Computed values

1. rock-salt SrSe in Fm-3m: BLYP formation energy -2.2 eV/atom [lab value: formation enthalpy = -385.8 kJ/mol (298 K)]
2. Cu3Au-type Pd3Pb: rev-vdW-DF2 formation energy -0.3 eV/atom [lab value: formation enthalpy = -118 kJ/mol, or -0.307 eV per atom (give or take 0.032, by direct synthesis calorimetry)]
3. monoclinic ZnWO4 in P2/c: PBE+U formation energy -2.0 eV/atom [lab value: formation enthalpy = -294.6 kcal/mol (sanmartinite, 298 K)]
4. rhombohedral LuCo3 in R-3m: vdW-DF3-opt2 formation energy -0.2 eV/atom
5. BaFe2Se3 in Pnma: revPBE+D3 formation energy -0.9 eV/atom
6. tetragonal Fe2As in P4/nmm: MS2 formation energy -0.1 eV/atom
7. rhombohedral Tl3AsSe3 in R3m: LDA formation energy -0.2 eV/atom
8. cubic Mg2Pb in Fm-3m: MS2 formation energy -0.1 eV/atom [lab value: formation enthalpy = -52.72 kJ/mol (antifluorite, 300 K)]
9. cubic Cd4As2I3 in Pa-3: OFR2 formation energy -0.4 eV/atom
10. ErSi2 in P6/mmm: BEEF-vdW formation energy -0.5 eV/atom
11. monoclinic SrMgF4 in P21: vdW-DF-cx formation energy -3.8 eV/atom
12. monoclinic Ba(IO3)2·H2O in C2/c: HSE06+D3 formation energy -1.1 eV/atom [lab value: formation enthalpy = -1322 kJ/mol for BaH2I2O7 (compiled standard thermodynamic table)]